According to DFT (PBEsol), NiReBa2O6 in Fm-3m has a density of 7.973 g/cm³, a mean distance to the nearest neighbour of 2.113 Å and a lattice constant a of 8.004 Å. In experiments on it, a = 8.053 Å. At the PET-OMat-S (machine-learned potential) level, Sn2NiLa in Cmcm (+1.6% equibiaxial strain in (001)) shows an energy relative to the unstrained cell of 4.560 meV/atom and a mean in-plane stress, positive in tension of 1.879 GPa. According to HSE06+D3, carbon dioxide-I (at 8 GPa) (remark: doubtful) has a hole mass (harmonic mean over directions) of 2.924 m_e. According to MGGAC, Au4W in I4/m has a calculated band gap of 0.0 eV. According to HSE06 hybrid DFT, Zn4CdSe3Te2 in Cm (biaxially strained by +1.6% in the (001) plane, cell otherwise fixed) has a mean electron effective mass of 0.11 electron masses. According to r2SCAN meta-GGA, NiCo2Mo3 in P-6m2 has a calculated band gap of 0.0 eV. According to r2SCAN meta-GGA, TlAlPAs in Cm has a mean distance from the Tl site to its 4 nearest neighbours of 2.643 Å. At the r2SCAN meta-GGA level, PbCrF6 in R-3m (on the lattice of PbRhF6) shows a net magnetic moment of 0.2 μB per atom. At the DFT-LDA level, Fe13Sn3 in Pm-3m shows a net magnetic moment of 1.7 μB per atom. According to vdW-DF3-opt1, Bi4CuAu4 in I-42m (at 6 GPa) has a volume of 22 Å³ per atom. According to r2SCAN meta-GGA, CdCu2GeS2Te2 in Ama2 (+2.4% equibiaxial strain in (100)) has a lattice constant a of 7.885 Å, a lattice constant b of 8.515 Å, a lattice constant c of 11.79 Å, a density of 5.296 g/cm³, a mean distance to the nearest neighbour of 2.447 Å and a shortest distance from Ge to its first shell of neighbours of 2.343 Å. According to DFT (PBEsol), GaAuSe2 in R-3m (remark: without LO-TO splitting) has a highest zone-center phonon frequency of 265 cm⁻¹. At the rVV10 level, C2H2BClF3N in P-1 (at 1 GPa) shows a volume of 11 Å³ per atom. In experiments on C2H2BClF3N (P-1) at ambient pressure, the volume is 12.98 Å³/atom (173 K, diffraction). According to DFT (PBEsol), Zr3S in P6_322 has an elastic constant C44 of 43.79 GPa, a Poisson's ratio (Hill average) of 0.347, a longitudinal speed of sound in a polycrystal of 5.388 km/s, a transverse speed of sound in a polycrystal of 2.610 km/s and an elastic Debye temperature of 316.2 K. At the DFT (PBEsol) level, Zn2SnHfO6 in R3 shows a volume of 11 Å³ per atom. According to mBJ, Pb2BiNbO6 in C2/m has a mean electron effective mass of 0.65 electron masses.